In2S3 (space group R-3c) was studied in DFT-HSE06, where its calculated minimum direct band gap equals 1.70 eV, its crystal density equals 4.89 g/cc and its energy relative to competing phases equals 33 meV per atom. Experiment gives In2S3 (β, I41/amd) a density of 4.63 g/cm³ (300 K). Experiment gives In2S3 (β, tetragonal, spinel type, I41/amd) a smallest direct gap of 2.03 eV.

Within r2SCAN+rVV10, BeSiS3 (space group I-42d) is found to have a B0 of 63 GPa.

Within DFT-HSE06, the sodium barium phosphide NaBaP (space group P-62m) is found to have a HSE06 minimum same-k energy spacing from the lowest conduction band to the next near the conduction band minimum (up to 5 eV) of 0.40 eV and a HSE06 limited electron DOS mass of 0.38 m_0.

UBiBaKO7 (space group P21/m) was studied in derived from AMSET without the carriers' screening of phonons (r2SCAN's bands fitted to HSE06's, with spin-orbit coupling), and from the phonons' Boltzmann equation (r2SCAN), where its n-type zT_max at 900 K with κ_lat extrapolated from 300 K equals 0.080.

the iron titanium oxide Fe2TiO5 (space group Cmcm) was studied in r2SCAN+U, where its frequency of the softest optical mode at the Brillouin-zone center equals 127 cm^-1.

Within r2SCAN+rVV10, InBiGe2Te6 (space group R3) (temperature: 300) is found to have a κL along c at 300 K (r2SCAN-BTE) of 0.62 W/m-K.

Within DFT-HSE06, BaBe8As2P4 (space group Immm) (temperature: 300) is found to have a maximum directional lattice thermal conductivity κ_lat at T = 300 K (BTE with HSE06 force constants) of 10.87 W/m-K, a HSE06-BTE average κ_lat at 300 K with no isotope scattering of 7.88 W/m-K, a 4ph share of the total scattering rate of heat-carrying phonons at 300 K (HSE06 phonon BTE) of 8.8 %, a Λ at κ_cum/κL = 0.5 (HSE06 phonon BTE, 300 K) of 13.0 nm, a BTE-calculated a-axis lattice thermal conductivity κL at T = 300 K at the HSE06 level of 10.87 W/m-K and a lattice thermal conductivity κb at 300 K from HSE06 BTE calculations of 10.54 W/m-K.

Within r2SCAN+rVV10, intermetallic Cs3InBi2 (space group Ibam) is found to have a formation energy from the elements of -0.54 eV atom⁻¹.

the calcium hydride CaH2 (space group P42/mnm) was studied in DFT-r2SCAN, where its cell volume per atom equals 15.7 Å3/atom. Experimentally, CaH2 (Pnma) has a volume of 11.98 Å³/atom (diffraction).

Si3N4 (space group P3) was studied in DFT-r2SCAN, where its G equals 142 GPa and its Young's modulus E equals 357 GPa. When Si3N4 (hexagonal) is measured, the Young's modulus is 304 GPa. When Si3N4 (β, P63/m) is measured, the shear modulus is 126 GPa (ceramic, isotropic polycrystal).

The (11-21) surface of iridium boride IrB (space group P-6m2) was studied in DFT-r2SCAN, where its workfunction equals 5.01 eV.

Within DFT-r2SCAN, monoclinic CoGe is found to have a formation energy from the elements of -0.05 eV atom⁻¹.

In2CdSiP4 (space group I-42m) was studied in DFT-r2SCAN, where its formation energy from the elements equals -0.33 eV atom⁻¹.

Within r2SCAN, at 300 K with vibrations, the yttrium boride Y2B5 (space group P21/c) is found to have a phonon-corrected volume V at 300 K from the r2SCAN meta-GGA of 12.63 Å3/atom.

Within DFT-r2SCAN, the magnesium nickel boride MgNi3B2 (space group P6/mmm) is found to have a G of 97 GPa and a Young's modulus E of 251 GPa.

The (110) surface of yttrium sulfide YS2 (space group P4/nmm) was studied in r2SCAN+rVV10, where its workfunction equals 4.06 eV.

InGeAsS (space group P63mc) was studied in r2SCAN+rVV10, where its G equals 21 GPa and its Young's modulus E equals 52 GPa.

Within r2SCAN+rVV10, the calcium tin sulfide CaSn2S4 (space group Cmmm) is found to have an ωp,mid/ωp,max (principal values) of 0.67, a solar absorptance of a flat surface of 58 %, a T_vis (daylight, 10 nm thick film) of 66 %, a plasmonic quality factor −ε1/ε2 at 633 nm of 0.00, a reflectance at 633 nm of 29 % and a reflectance contrast between polarisations at 633 nm of 20 points.

In2ZnGeN4 (space group I-42m) was studied in DFT-r2SCAN, where its cell volume per atom equals 13.4 Å3/atom.

Within r2SCAN+rVV10, the (112) surface of K2InGaSn4 (space group Cc) (remark: may be polar) is found to have a surface energy per unit area of 0.62 J m-2.

Within DFT-r2SCAN, the yttrium tungsten oxide Y2W3O12 (space group P21/c) is found to have a crystal density of 5.37 g/cc, an energy relative to competing phases of 52 meV per atom and an E_coh per atom of 6.71 eV atom⁻¹. In experiments on Y2W3O12 (Pbcn), the density is 4.4 g/cm³.

the aluminum titanium nitride AlTi4N5 (space group P3m1) was studied in DFT-r2SCAN, where its B0 equals 273 GPa.

Within DFT-r2SCAN, the (101) surface of AgZn2AuO4 (space group C2/m) (remark: may be polar) is found to have a surface energy per unit area of 0.89 J m-2.

Within DFT-r2SCAN, the (0001) surface of Sr2MgCdSn4O12 (space group R3) is found to have a surface energy per unit area of 0.78 J m-2.

Within DFT-r2SCAN, Au2Al7N7 (space group P3m1) is found to have a crystal density of 6.08 g/cc, an E_coh per atom of 5.40 eV atom⁻¹ and a total DOS at the Fermi energy of 0.055 per eV per atom.

the cesium nickel selenide Cs2NiSe16 (space group P42/nbc) was studied in DFT-HSE06, where its calculated minimum direct band gap equals 1.80 eV.

Within r2SCAN+rVV10, cubic BAs (space group F-43m) (temperature: 300) is found to have a phonon thermal conductivity κph in the direction where it is highest, from the Boltzmann equation with r2SCAN at 300 K of 1427.65 W/m-K, an isotopically pure average lattice thermal conductivity at 300 K (r2SCAN, BTE) of 1675.33 W/m-K, a four-phonon contribution to the total scattering rate of heat-carrying phonons at 300 K (BTE, r2SCAN) of 24.0 %, a phonon mean-free-path at a normalised accumulated thermal conductivity of 0.5 at 300 K (Peierls–Boltzmann equation, r²SCAN) of 1294.5 nm, a κL along a at 300 K (BTE, r2SCAN) of 1427.65 W/m-K and a lattice contribution to the thermal conductivity along b at 300 K (Boltzmann transport, r2SCAN meta-GGA) of 1427.65 W/m-K. Experiment gives BAs (F-43m) a thermal conductivity of 1300 W/(m K) (zincblende, single crystal, 298 K, nearly defect-free).

Co2ErB2C (space group I4/mmm) was studied in DFT-r2SCAN, where its cell volume per atom equals 10.6 Å3/atom.

the niobium vanadium carbide Nb2V2C3 (space group C2/m) was studied in DFT-r2SCAN, where its cell volume per atom equals 11.4 Å3/atom.

Within HSE06, of the electrons alone, at long wavelengths, NbHfO3N (space group P21) is found to have an optical birefringence of 0.162 and an optical index n of 2.429.

Within r2SCAN+D4, the (101) surface of SbOF (space group P212121) is found to have a surface energy per unit area of 0.21 J m-2.

intermetallic Ta8MoGa2Sn (space group C2/c) was studied in DFT-r2SCAN, where its net spin moment equals 0.00 μ_B/atom.